Calculated properties

Q: What does r2SCANh give for Ag$_2$HgGeTeSe$_3$ [P1, No. 1]?
A: The theoretical energy gap is 0.81 eV.

Q: What does HSE06+D3 give for AgPtPS$_2$ [P2$_1$/c, No. 14]?
A: The theoretical energy gap is 1.93 eV.

Q: What does HSE06 give for Ga$_5$GeAs$_3$Te [P1, No. 1]?
A: The theoretical energy gap is 1.26 eV.

Task: estimate the r²SCAN result for BaSrMgWO$_6$ [F$\bar{4}$3m, No. 216].
Answer: theoretical energy gap 3.32 eV

In the lab, HgGa2Se4 (I-4) shows a band gap of 1.95 eV (defect chalcopyrite, 298 K).
Q: What does DD-r2SCANH with spin-orbit coupling give for defect chalcopyrite HgGa$_2$Se$_4$ [I$\bar{4}$, No. 82]?
A: The theoretical energy gap is 1.98 eV.

Task: estimate the HSE06 result for ErYAl$_2$O$_6$ [Pmc2$_1$, No. 26] (remark: 4f levels left out).
Answer: theoretical energy gap 7.52 eV

Task: estimate the r²SCAN result for CoGa2Al6 [P-1].
Answer: theoretical energy gap 0.00 eV

Q: What does HSE06 give for wurtzite-derived Mg$_2$SbN$_3$?
A: The theoretical energy gap is 2.70 eV.

Measurements on Tm2S3 (cubic) find a band gap of 2.43 eV.
Task: estimate the HSE06 result for Tm$_2$S$_3$ [Pnma, No. 62] (remark: 4f levels left out).
Answer: theoretical energy gap 1.35 eV

Q: What does HSE06 give for AgGaTeSe [I212121]?
A: The theoretical energy gap is 1.28 eV.

Task: estimate the HSE06 result for Ba4TiO6 [R-3c].
Answer: theoretical energy gap 4.15 eV

Q: What does HSE06 give for SrCa$_4$O$_5$ [I4/m, No. 87]?
A: The theoretical energy gap is 5.17 eV.

Q: What does DD-r2SCANH with spin-orbit coupling give for CdZnAlSbTe2 [Cm]?
A: The theoretical energy gap is 1.88 eV.

Q: What does r²SCAN give for CaYAl$_4$ [F$\bar{4}$3m, No. 216]?
A: The theoretical energy gap is 0.00 eV.

When Li3VO4 (Pmn21) is measured, the optical gap is 3.87 eV (single crystal, UV-visible transmission edge).
Q: What does r2SCAN+rVV10 give for betaII-Li$_3$VO$_4$?
A: The theoretical energy gap is 4.45 eV.

Q: What does DD-r2SCANH with spin-orbit coupling give for Ba$_4$Ti$_3$O$_{10}$ [Fmm2, No. 42]?
A: The theoretical energy gap is 4.45 eV.